Calculated properties

formula	space group	functional	calculated energy band gap [eV]	measured
Lu$_{6}$Y$_{5}$AgO$_{18}$	P$\bar{1}$	DFT (r2SCAN)	0.95	-
MgZn2As2	P-3m1	G0W0 with spin-orbit coupling	0.79	-
Rb$_{2}$Na$_{4}$MgSc$_{4}$HfO$_{12}$	Pmma	hybrid DFT (HSE06)	5.32	-
CuInAs2O4BrF	P-1	hybrid DFT (HSE06)	3.14	-
HfB2O5	P3121	hybrid DFT (HSE06)	5.68	-
Pb$_{2}$Al$_{6}$SnSi$_{6}$O$_{24}$	P$\bar{3}$	hybrid DFT (HSE06)	5.06	-
alpha-SeO$_{2}$	-	DD-r²SCANH with spin-orbit coupling	6.15	-
BiGaTeO$_{6}$	P$\bar{3}$1c	hybrid DFT (HSE06)	3.62	BiGaTeO6 (P312): band gap 3.49 eV (298 K, UV-vis diffuse reflectance)